Hf2Au(0 0 1) surface (I4/mmm, No. 139), 11.5 Å thick film / GGA-PBEsol / density of states within about 0.2 eV of the Fermi energy: 1.383 states/eV per atom
TaNbCN (R3m, No. 160), neutral B at an interstitial site, 28-site supercell / GGA-PBE / density of states within about 0.4 eV of the Fermi energy: 0.307 states/eV per atom
MnFeCo(1 0 0) surface (Fmm2, No. 42), 5.5 Å thick film / GGA-PBE / workfunction: 3.31 eV
AlBNP (P-6m2, No. 187), Sn-for-Al substitution, dopant: Sn, 11.1% / LDA / computed energy gap between occupied and unoccupied states: 0.000 eV
ordered Cd0.5Hg0.5Se(11-20) surface (P3m1, No. 156), 8.7 Å thick film / GGA-PBE / E_vac − E_VBM: 5.59 eV
FeNi(11-20) surface (P-6m2, No. 187), 5.0 Å thick film / vdW-DF-C09 / net magnetic moment μ: 1.79 Bohr magnetons per atom
CsK3Br4 (Im-3m) / r²SCAN (remark: doubtful: it includes the strain energy of another functional's geometry) / formation energy: -2.03 eV/atom
LaNi2Ge2(1 0 0) surface (I4/mmm, No. 139), 4.2 Å thick film / r²SCAN / density of states within about 0.2 eV of the Fermi energy: 0.805 states/eV per atom
Hf2N2O(0 0 1) surface (C2/c, No. 15), 7.2 Å thick film / r²SCAN / average distance from each atom to its closest neighbor: 2.045 Å / separation of the film's two opposite outermost atomic planes: 4.760 Å / min. internuclear distance: 1.966 Å
Ag3Ir (Pm-3m, No. 221) / r²SCAN / density of states within about 0.4 eV of the Fermi energy: 0.725 states/eV per atom
boron nitride (BN) (P-6m2, No. 187), two-dimensional (2D) nanosheet, 2 ML / LDA (remark: doubtful) / CBM depth below vacuum: 1.81 eV; vs lab value: BN (cubic, F-43m): electron affinity -0.3 eV
chalcopyrite CuGaSe2 (I-42d), neutral Ga-on-Cu antisite, 32-atom cell, from the pure elements / PET-MAD-S 1.6+D3(BJ) (machine-learned potential) / E_f: 0.98 eV
HfSn3Se2S6 (C2/m, No. 12) / r2SCAN+rVV10 / electron effective mass: 0.52 m₀
BiSbSeTe2 (R3m, No. 160), two-dimensional (2D) nanosheet, 3 ML / r2SCAN+D3(BJ) (remark: doubtful) / E_vac − E_VBM: 4.79 eV
κ-Fe3AlC (Pm-3m) / AM05 / density of states within about 0.4 eV of the Fermi energy: 1.047 states/eV per atom / spin polarisation in the vicinity of the Fermi level: -33.24 % / largest on-site spin moment: 0.595 Bohr magnetons
BaSrHfTiO6 (Pmmm, No. 47) / PBEsol+U (remark: doubtful: the cell and its end members may not have kept one structure) / excess enthalpy over a mechanical mixture of Amm2 BaSrTi2O6 and Amm2 BaSrHf2O6: 10.90 meV/atom
PtSnS(0 0 1) surface (P213, No. 198), 12.2 Å thick film / HSE06 / CBM depth below vacuum: 4.39 eV
monoclinic lanthanum tantalate (P21/c, No. 14), neutral O vacancy (site 1 of 4), supercell size: 24 atoms, reference: pure elements / r²SCAN / E_f: 6.53 eV
Y2Sc2AlN5 (Cm, No. 8) / GGA-PBE (remark: doubtful) / static dielectric constant κ: 52.6
W2MoSi6(0 0 1) surface (C222, No. 21), 19.9 Å thick film / HSE06 / computed E_g: 0.00 eV
zircon-type BTaO4 / GGA-PBEsol / atomic volume: 8.8 Å³/atom; vs lab value: volume 8.82 Å³/atom (diffraction)
Cs2HgGeCl6 (Amm2, No. 38), neutral Cs vacancy, 30-site supercell / r²SCAN / density of states within about 0.4 eV of the Fermi energy: 0.095 states/eV per atom
ReSnS2Te2 (Imm2, No. 44) / rSCAN (remark: doubtful: it includes the strain energy of another functional's geometry) / formation energy: -0.27 eV/atom
K2HgO2(1 0 0) surface (I4/mmm, No. 139), 3.9 Å thick film / MACE-MPA-0+D3(BJ) (machine-learned potential) / surface energy γ: 0.47 J/m2